DFT results

alpha-cristobalite silica was studied in PBE, where its theoretical direct band gap equals 5.807 eV. As measured, SiO2 (P42/mnm) has an optical gap of 8.75 eV (single crystal, 290 K, optical absorption threshold).
tantalum carbide (TaC) (P63mc, hexagonal) was studied in vdW-DF-cx, where its density of states N(E) averaged over approximately E_F ± 0.4 eV equals 0.366 states/eV per atom.
Within PBE, the (1 1 0) facet of thortveitite-type indium disilicate (15.7 Å film) is found to have a surface formation energy of 0.78 J/m².
Within PBE, neutral interstitial Mo in molybdenum phosphide (MoP) (Amm2, orthorhombic) (under +2% of biaxial strain in the (10-10) plane, 32-atom cell) is found to have a density of states N(E) averaged over approximately E_F ± 0.4 eV of 0.480 states/eV per atom.
Within r²SCAN, the (11-20) surface of TiTaNbC3 (P3m1) (6.2 Å film) is found to have a density of states N(E) averaged over approximately E_F ± 0.2 eV of 0.440 states/eV per atom.
Within r²SCAN, Sb substituting for Mo in WMoN2 (Pmc21) (1 in 8) (remark: doubtful) is found to have a ΔE_sub of 5.37 eV.
Within PBEsol, Sr6SnGeO2 (P4/mmm, tetragonal) is found to have a unit-cell edge length a of 7.138 Å, a unit-cell parameter c of 5.042 Å, a mass density of 4.843 g/cc, an average nearest-neighbor distance ⟨d_NN⟩ of 2.729 Å and an avg. distance from Sr to its 2 NNs of 2.523 Å.
A neutral In vacancy (site 2 of 3) in YSc2In3N6 (Cm) (24-atom cell) was studied in PBEsol (remark: doubtful), where its total spin magnetic moment of the cell equals 1.08 μ_B.